{"compound": "V3Al", "space_group": "P4/mmm", "system": "-2.4% biaxial strain in the (100) plane", "method": "WC", "V/N [A^3/atom]": 13.3}
{"compound": "tin diselenide (SnSe2)", "space_group": "No. 122", "system": "-3% strain applied along the [110] axis", "method": "r²SCAN", "V/N [A^3/atom]": 31.9, "observed": "unstrained SnSe2 (P-3m1): volume 25.64 Å³/atom (diffraction)"}